First-principles data

| compound | space group | case | functional | remark | magnetic moment per atom [μ_B/atom] | experiment |
|---|---|---|---|---|---|---|
| Cu2CoHfSe4 | I-42m | - | LDA | - | 0.00 | - |
| PtTiS2Te2 | P3m1 | - | r2SCAN+SOC | - | 0.04 | - |
| Ga2Mn | P6/mmm | - | PBEsol+SOC | - | 0.00 | - |
| Co3Mn | Pm-3m | - | r2SCAN | - | 2.25 | Co0.75Mn0.25 (alloy, Fm-3m): saturation moment per atom 0.5 μB (magnetisation) |
| AlRuO4 | P21/c | - | HSE12s | - | 0.17 | - |
| Ti3Ta2N5 | P-6m2 | lattice fixed to that of Ta2W3N5 | r2SCAN | doubtful: two programs disagree under PBEsol | 0.28 | - |
| GaPdCr4S8 | F-43m | - | LDA | - | 0.78 | - |
| CrCu3Se4 | P-43m | - | PBEsol | - | 0.12 | - |
| MoTaS3Te | P3m1 | - | HSE06+D3(BJ) | - | 0.15 | - |
| CoSrF6 | R-3m | +1.5% uniaxial strain parallel to [1-100] | r2SCAN | - | 0.62 | - |
| PdAu2Cr | P4/mmm | - | optB88-vdW | - | 1.03 | - |
| FeInB2O6 | R-3 | +1% uniaxial strain parallel to [11-20] | PBEsol | not the ground state | 0.50 | - |
| VBaF6 | R-3m | - | revPBE0 | - | 0.12 | - |
| Pd2Pt2Co | I4mm | lattice fixed to that of CoPt2Ni2 | LDA | - | 0.45 | - |
| Ni2Pt3Ru | P3m1 | - | HSE06 | - | 0.98 | - |
| Au9V2Nb | P-3m1 | - | HSEsol | - | 0.80 | - |